In experiments on Si (Fd-3m), the volume is 20.02 Å³/atom (diffraction).
Task: estimate the SevenNet-l3i5 (machine-learned potential) result for Si (P63/mmc, hexagonal).
Answer: volume 14.5 Å³/atom